Simulation summary

Compound  Space group  System  Functional  Remark  Result  experiment
ZrSn2S5Se  P3m1  -  PBE0@PBE  -  calculated minimum direct band gap 2.846 eV  -
α-SnO  P4/nmm  started as Cmce  LDA  -  mean atomic volume 16.9 Å³ per atom  volume 17.48 Å³/atom (diffraction)
HfVTaN3  P3m1  -  PET-OMat-S (machine-learned potential)  -  C44 167.4 GPa; Hill-averaged Poisson ratio 0.315; vL (polycrystal) 5.810 km/s; vt (polycrystal) 3.022 km/s; Debye temperature from elastic constants 460.1 K  -
Nb4C3Si MAX phase  -  -  PBEsol  -  unit-cell edge length a 3.151 Å; length of lattice vector c 22.88 Å; density 7.355 g/cm3; mean nearest-neighbour (NN) spacing 2.251 Å; minimum first-shell distance around C 2.162 Å; maximum first-shell bond length around carbon 2.243 Å  -
HgCdSeTe  Pmm2  -4.5% biaxial strain in the (010) plane  HSE06  -  calculated E_gap 0.46 eV  -
ZrTiSe2Te2  -  sheet, +0.75% biaxial strain in its plane  HSE06  -  calculated E_gap 0.00 eV  -
Sc2AlN3  P-3m1  on the lattice of Sc2GaN3  PET-OMat-S (machine-learned potential)  -  B0 173 GPa  -
rock-salt europous oxide  -  +0.5% uniaxial strain along [111]  MACE-MPA-0 (machine-learned potential)  -  mean atomic volume 16.5 Å³ per atom  unstrained EuO (Fm-3m): volume 17.01 Å³/atom (diffraction)
Tl2AgTiF6  Fm-3m  +0.5% biaxial strain in the (001) plane  PET-OMat-S (machine-learned potential)  -  E_strain 0.130 meV atom⁻¹; mean biaxial stress (tension positive) 0.220 GPa  -
ordered PtGe0.5Si0.5  P4/mmm  at 8 GPa  LDA  -  density of states within about 0.2 eV of the Fermi energy 0.474 states/eV per atom; average electron speed at the Fermi level 6.958 10⁵ m/s  -
Li7TaO6  R3  -  RPBE  doubtful: it includes the strain energy of another functional's geometry  ΔEf -2.03 eV atom⁻¹  -
Pt3PdGeSi3  Pm  on the lattice of Pt3NiGeSi3  r2SCAN+rVV10  -  density of states within about 0.2 eV of the Fermi energy 0.234 states/eV per atom  -
Si2CN4  Aea2  +3.6% biaxial strain in the (001) plane  PBE  doubtful  directionally averaged hole effective mass (harmonic mean) 1.545 m₀  -
1T-tantalum disulphide  -  -  PBE+D3(BJ)  -  lowest Γ-point phonon frequency excluding acoustic modes (imaginary reported as negative) 228.4 cm⁻¹  -
Fe6GaSn  P-6m2  no spin  LDA  -  density of states within about 0.2 eV of the Fermi energy 2.588 states/eV per atom  -
Hf2GeO6  P-3m1  -  PBEsol  without LO-TO splitting  top zone-centre optical mode 596 cm⁻¹  -